[PET-OMat-S (machine-learned potential)] trigonal Mg₅PbS₄Se₂ [P3m1, #156]: atomic volume = 25.9 Å3/atom
[r2SCAN+D3(BJ)] triclinic C₅₀H₆₀N₄S₂ [P1̄, #2], at 4 gigapascals: atomic volume = 7.5 Å3/atom; vs experimental value: C50H60N4S2 (P-1) at ambient pressure: volume 9.71 Å³/atom (293 K, diffraction)
[SevenNet-l3i5+D3(BJ) (machine-learned potential)] rhombohedral NaO₆ScSn₂ [R3, #146]: atomic volume = 12.2 Å3/atom
[OFR2] trigonal AsO₂Ti₃ [P3̄m1, #164]: atomic volume = 11.8 Å3/atom
[r²SCAN] rhombohedral BiI₆InK₂ [R3, #146]: atomic volume = 47.4 Å3/atom
[MACE-MPA-0 (machine-learned potential)] tetragonal AgCu₂Se₄V [P4̄2m, #111]: atomic volume = 25.1 Å3/atom
[HSE06] Sc2Rh4PbAl [P4/mmm]: atomic volume = 15.8 Å3/atom
[PET-MAD-S 1.6 (machine-learned potential)] RbAg2TlSe2 [P-3m1], P-3m1 order with 62% unlike pairs: atomic volume = 28.1 Å3/atom
[SevenNet-0 (machine-learned potential)] B2 MoW [Pm3̄m, #221], ε_biax = -1% in the (001) plane: atomic volume = 16.0 Å3/atom
[rev-vdW-DF2] trigonal As₄PbSe₇ [P3̄m1, #164]: atomic volume = 23.9 Å3/atom
[PBEsol] cubic BiNaO₆SnSr [F4̄3m, #216]: atomic volume = 13.9 Å3/atom
[Stillinger-Weber (force field)] wurtzite TeZn, uniaxially strained by -1% along [112̄0]: atomic volume = 28.3 Å3/atom; vs experimental value: unstrained TeZn (P63mc): volume 27.59 Å³/atom (diffraction)
[PET-OMAD-S+D3(BJ) (machine-learned potential)] cubic Kr [Fm3̄m, #225]: atomic volume = 138.4 Å3/atom
[LDA+U] cubic Br₆CsKU [F4̄3m, #216]: atomic volume = 33.3 Å3/atom
[r²SCAN] tetragonal C₂CaFe₂ [I4/mmm, #139], at 4 gigapascals: atomic volume = 11.4 Å3/atom
[r²SCAN] tetragonal Cd₅Sc₄Ti [P4/mmm, #123], ε_biax = +0.5% in the (110) plane (remark: doubtful): atomic volume = 21.4 Å3/atom